DFT results

Re$_{2}$S$_{4}$Se$_{2}$Ti (P3m1, #156), pressure: 2 GPa
functional: rev-vdW-DF2
volume per atom: 19.0 Å³ per atom

CuNpOP (P4/nmm, #129), +2.4% [001] uniaxial strain
functional: PET-OMat-S (machine-learned potential)
volume per atom: 14.7 Å³ per atom
experiment: unstrained CuNpOP (P4/nmm): volume = 14.57 Å³/atom (100 K, diffraction)